First-principles data

ZnMg3O4 (C2/m, monoclinic), ε_biax = -1.2% in the (001) plane by rigid-ion Morse (force field) -> volume 9 Å³ per atom
BAs (P6_3mc, hexagonal), constrained to the BP lattice by PET-OMAD-S (machine-learned potential) (remark: without LO-TO splitting) -> highest zone-center phonon 851 cm⁻¹; vs experiment: unstrained BAs (zinc blende, F-43m): highest zone-centre phonon 697.7 cm⁻¹ (single crystal, Raman spectroscopy)
Sn3SrBa2O9 (P4/mmm, tetragonal), ε_biax = +1.5% in the (001) plane by PET-MAD-S 1.6+D3(BJ) (machine-learned potential) -> energy relative to the unstrained cell 6.439 meV/atom, mean in-plane stress, positive in tension 4.837 GPa
Sr3CaF8 (Pm-3m) by PBE -> density 3.929 g/cm³, mean distance to the nearest neighbour 2.460 Å, lattice constant a 5.772 Å, mean distance from the Ca site to its 8 nearest neighbours 2.440 Å
eta2-CuAl, ε_biax = -2.4% in the (100) plane by PBE -> volume 14 Å³ per atom; vs experiment: unstrained CuAl (C2/m): volume 14.03 Å³/atom (diffraction)
Sr2CdInBi4 (I-4m2) by PET-OMAD-S (machine-learned potential) -> shear modulus (Hill average) 14.26 GPa, Young's modulus (Hill average) 37.72 GPa, elastic constant C11 56.50 GPa, elastic constant C12 36.92 GPa, elastic constant C13 28.97 GPa, elastic constant C33 34.59 GPa
La4FeRu3Si4 (I-42m) by SevenNet-l3i5 (machine-learned potential) -> formation energy -0.8 eV per atom
Nb2SnCGe2 (I-4m2, tetragonal) by r2SCAN+rVV10 (remark: doubtful) -> density of states within about 0.2 eV of the Fermi level 0.424 states/eV per atom
Zn2CdMgO4 (Cm, monoclinic), under uniaxial strain of +3% in the [010] direction by PET-OMat-S (machine-learned potential) -> volume 14 Å³ per atom
ReNbS4 (P-6m2, hexagonal) by rev-vdW-DF2 -> volume 18 Å³ per atom
HgScC2 (P4/nmm, tetragonal) by PET-OMat-S (machine-learned potential) (remark: without LO-TO splitting) -> highest zone-center phonon 1608 cm⁻¹
ZrTi5N4O6 (Cm) by PBE -> volume 12 Å³ per atom
CoVSi (F-43m, cubic), ε_biax = -2% in the (001) plane by WC -> electron effective mass 0.25 electron masses
Ti2SrPbO6 (P4mm, tetragonal), under uniaxial strain of -1.5% in the [110] direction by PBEsol -> electron effective mass 0.63 electron masses
OsGe (P2_13, cubic), ε_biax = +1.6% in the (111) plane, all other strains zero by GW (G₀W₀@PBE) (remark: doubtful: the step to a band edge, which was taken from another method's bands, may not hold here) -> calculated smallest direct gap 0.658 eV
AlMn3Co4 (Im-3m, cubic) by PBEsol -> density of states within about 0.2 eV of the Fermi level 0.579 states/eV per atom, spin polarisation near the Fermi level 86.18 %, shear modulus (Hill average) 118.3 GPa, Young's modulus (Hill average) 301.4 GPa, elastic constant C11 319.5 GPa, elastic constant C12 173.8 GPa
Al4Ga2As3Sb3 (Cm, monoclinic), ε_biax = +0.75% in the (100) plane by PET-OMAD-S (machine-learned potential) -> energy relative to the unstrained cell 0.724 meV/atom, mean in-plane stress, positive in tension 0.600 GPa
Al2AgCo (P4/mmm, tetragonal), ε_biax = -1.2% in the (001) plane by PET-OMat-S (machine-learned potential) -> volume 14 Å³ per atom
InB5As6 (Amm2, orthorhombic), at a pressure of 3 GPa by GFN1-xTB (tight binding) (remark: doubtful: it relaxed to a cell whose proportions differ from the given one's by over 8%) -> volume 16 Å³ per atom
wurtzite AlN (P63mc) by PBEsol -> volume 10 Å³ per atom; vs experiment: volume 10.43 Å³/atom (diffraction)
HfZrSr2O6 (Amm2, orthorhombic), at a pressure of 2 GPa by AM05 -> hole mass (harmonic mean over directions) 1.273 m_e
GeSi3 (P-6m2, hexagonal), ε_biax = -0.75% in the (11-20) plane by PET-OMAD-S (machine-learned potential) -> energy relative to the unstrained cell 1.192 meV/atom, mean in-plane stress, positive in tension -1.259 GPa
Ge8SSe7 (Pm, monoclinic) by LAK -> electron effective mass 0.25 electron masses
GaInP2 (Pmn2_1, orthorhombic), ε_biax = -2.25% in the (001) plane, all other strains zero by PBE (remark: without LO-TO splitting) -> highest zone-center phonon 373 cm⁻¹; vs experiment: unstrained GaInP2 (alloy, F-43m): highest zone-centre phonon 372 cm⁻¹ (infrared transmission)